DFT results

AlAsO4 [C2221]
functional: PBEsol
hole mass (harmonic mean over directions): 2.712 m_e

Ba3SrPb2O6 [P-3m1]
functional: r2SCAN
mean electron effective mass: 0.56 electron masses

Mn4Co2GaSi [P-4m2], +1.2% biaxial strain parallel to (001)
functional: r2SCAN
remark: doubtful: the run may have ended in a false, metastable or unconverged electronic or spin state
net magnetic moment: 1.82 μB per atom

ordered Mg0.5Zn0.5Pt3 [Fm-3m]
functional: AM05
density of states within about 0.2 eV of the Fermi level: 0.899 states/eV per atom

Pb2MgCdSn2Se6 [C2], -1% biaxial strain parallel to (010)
functional: PBEsol
energy relative to the unstrained cell: 1.821 meV/atom
mean in-plane stress, positive in tension: -1.062 GPa

BeZn3Te3S [R3m]
functional: LDA
remark: doubtful: it includes the strain energy of another functional's geometry
formation energy: -0.46 eV per atom

MnCoSi [I4mm]
functional: AM05
density of states within about 0.2 eV of the Fermi level: 0.671 states/eV per atom
mean Fermi velocity: 2.642 10⁵ m/s
spin polarisation near the Fermi level: 67.15 %
largest spin moment on one atom: 1.724 μB
measured: MnCoSi (Pnma): ordered moment = 2.6 μB (for Mn, at 4.2 K, by neutron diffraction)

SrPbGe2O6 [Fm-3m]
functional: PBEsol
volume: 11.2 Å³ per atom

PtNiSi [P4/nmm]
functional: WC
remark: doubtful: it includes the strain energy of another functional's geometry
formation energy: -0.68 eV per atom

Pt5AuP [P4/mmm]
functional: PBEsol
formation energy: -0.18 eV per atom

MoPt3 [Pm-3m], +1.5% (001) biaxial strain, out-of-plane dimension fixed
functional: PBEsol
mean distance to the nearest neighbour: 2.794 Å
shortest distance from Pt to its first shell of neighbours: 2.794 Å
longest distance from Pt to its first shell of neighbours: 2.815 Å

ordered Ge1.5Si1.5N4 [R3], under uniaxial strain of -3% in the [0001] direction
functional: r2SCAN
mean electron effective mass: 0.39 electron masses